- rock-salt NaBr (Fm-3m), +1.5% biaxial strain in the (111) plane: PET-MAD-S 1.6 (machine-learned potential) mean atomic volume 26.8 A^3/atom [experiment: unstrained NaBr (Fm-3m): volume 26.65 Å³/atom (305 K, diffraction)]
- TaWC2 (No. 123): CHGNet 0.3.0 (machine-learned potential) mean atomic volume 10.9 A^3/atom